Calculated properties

formula; symmetry; case; theory; remark; result; observed
Pt2Ge; I4/mmm; -; r²SCAN with the coupling to phonons; -; Sommerfeld coefficient γ in r2SCAN 2.35 mJ/(mol K²); -
NbMnCl6; P-31c; -; r²SCAN+U; the magnetic order is undecided; net moment 0.8 μB per atom; -
stannite-type SnCdCu2Se4; -; -; r²SCAN; -; "shear modulus 22 GPa; Young's modulus 59 GPa"; -
SnZrO4; Cmmm; temperature: 300; HSE; -; "lattice thermal conductivity in its best direction at 300 K by the Boltzmann equation in HSE06 40.31 W/(m K); mean lattice thermal conductivity with one isotope of each element at 300 K by the Boltzmann equation in HSE06 31.34 W/(m K); share of the heat-carrying phonons' scattering that is by four-phonon collisions at 300 K by the Boltzmann equation in HSE06 3.4 %; free path beyond which half of the heat is carried at 300 K by the Boltzmann equation in HSE06 63.6 nm; lattice thermal conductivity along a at 300 K by the Boltzmann equation in HSE06 24.85 W/(m K); lattice thermal conductivity along b at 300 K by the Boltzmann equation in HSE06 26.20 W/(m K)"; -
Cu3CsS3; Pm-3n; -; r²SCAN; -; net moment 0.0 μB per atom; -
SrMg6MnO8; P4/mmm; -; r²SCAN+U; -; computed band gap with spin-orbit coupling 1.53 eV; -
Ta7W; R-3m; (11-23) surface; r²SCAN+rVV10; -; surface energy 3.2 J/m²; -
Tm4S3; R-3m; -; r²SCAN+rVV10; -; volume 22 Å³ per atom; -
rutile-type ZrO2; -; -; r²SCAN; -; "density 5.30 g/cm³; energy above competing phases 62 meV/atom; cohesive energy 7.47 eV/atom"; ZrO2 (phase not stated): density 5.8 g/cm³ (fused material), cohesive energy 7.7 eV per atom (heat of atomization, solid oxide)
GaCdSbS; Pmn21; temperature: 600, bands: hse06, carriers: holes, doping: 19; AMSET without the carriers' screening of phonons (r²SCAN's bands fitted to HSE06's, with spin-orbit coupling); -; "share of polar phonons in the pure crystal's scattering of holes at 600 K 89 %; rate at which polar phonons scatter holes in the pure crystal at 600 K 77.4 per ps; Seebeck coefficient with 10¹⁹ holes per cm³ at 600 K by AMSET 328 μV/K"; -
CuAu-type In0.5Ga0.5As; -; -; phonons at Γ and the response to a field (r²SCAN+rVV10); -; "static permittivity, as AMSET was given it 15.1; polar phonon's effective energy 30 meV"; -
Li2CaGeO4; I-42m; -; r²SCAN; -; volume 11 Å³ per atom; volume 10.89 Å³/atom (diffraction)
SiS2; P21/c; -; vdW-DF-cx; -; computed least direct gap 3.09 eV; -
TiZrC; Imma; -; r²SCAN; -; bulk modulus 137 GPa; -
ordered MgSe0.2S0.8; C2/m; temperature: 300, grain: 20; HSE; -; "lattice thermal conductivity in its best direction at 300 K by the Boltzmann equation in HSE06 6.75 W/(m K); mean lattice thermal conductivity with one isotope of each element at 300 K by the Boltzmann equation in HSE06 5.46 W/(m K); share of the heat-carrying phonons' scattering that is by four-phonon collisions at 300 K by the Boltzmann equation in HSE06 11.6 %; free path beyond which half of the heat is carried at 300 K by the Boltzmann equation in HSE06 24.7 nm; lattice thermal conductivity along a at 300 K by the Boltzmann equation in HSE06 5.12 W/(m K); lattice thermal conductivity along b at 300 K by the Boltzmann equation in HSE06 6.75 W/(m K)"; -
Ru2Ba3O9; C2/c; gap: HSE06, wavelength: 589, thickness: 30; r²SCAN+U; -; computed Kane energy of the transition across the least direct gap 0.00 eV; -